At the r2SCAN meta-GGA level, MgO (001) (slab thickness = 10.5 Å) shows a calculated direct band gap of 4.298 eV. Measurements on bulk MgO (Fm-3m) find a band gap of 7.8 eV.
At the HSE06@PBE level, the (010) surface of HfZrO4 in Pc (10.0 Å film) shows a calculated direct band gap of 5.402 eV.
At the HSE06@PBE level, MoAsBr in R3m, No. 160 shows a calculated direct band gap of 1.450 eV.
At the HSE06@PBE level, a sheet of As2Se3 in C2/m (2 layers) shows a calculated direct band gap of 1.262 eV. Experimentally, bulk As2Se3 (phase not stated) has a smallest direct gap of 2.0 eV (single crystal, 300 K, optical absorption).
According to HSE03, In2NP (11-20) in P3m1, No. 156 (slab thickness = 3.9 Å) has a calculated direct band gap of 2.316 eV.
At the HSE06@PBE level, NaBaP (10-10) in P-62m, No. 189 (slab thickness = 13.6 Å) shows a calculated direct band gap of 1.192 eV.
According to r2SCAN meta-GGA, CsCNS (100) in Pnma, No. 62 (slab thickness = 4.1 Å) has a calculated direct band gap of 4.949 eV.
At the HSE06@PBE level, WS3 in P4/ncc, No. 130 shows a calculated direct band gap of 1.395 eV.
According to vdW-DF-cx, MgS2 (11-20) in R-3m, No. 166 (slab thickness = 9.8 Å) has a calculated direct band gap of 1.274 eV.
According to HSEsol, Zn5S3SeTe in Imm2, No. 44 has a calculated direct band gap of 2.068 eV.
According to DFT (PBE), AgAlSSe (010) in Cc, No. 9 (slab thickness = 4.2 Å) has a calculated direct band gap of 2.975 eV.
At the rSCAN level, the (10-10) surface of AgCl in P63mc (7.3 Å film) shows a calculated direct band gap of 1.861 eV. In experiments on bulk AgCl (Fm-3m), the smallest direct gap is 5.15 eV (single crystal, direct transition at zone centre).